Calculated properties

Experimentally, unstrained SrTiO3 (Pm-3m) has a volume of 11.85 Å³/atom (diffraction). r²SCAN gives cubic strontium titanate (-1% equibiaxial strain in (001)) a volume of 11.8 Å³/atom.
r²SCAN gives Ba2ZrSnO6 (Fm-3m) (+2.4% shear strain between [001] and [110]) a static dielectric constant of 24.4.
rev-vdW-DF2 predicts that W2Se3Te (P3m1) (+1% biaxial strain in the (0001) plane) has a hole mass (harmonic mean over directions) of 0.949 m_e, an energy relative to the unstrained cell of 2.606 meV/atom and a mean in-plane stress, positive in tension of 1.964 GPa.
GGA-PBE predicts that CaHfRu4Ge4 (C2/m) (+3.6% shear strain between [001] and [010]) has a theoretical band gap of 0.00 eV.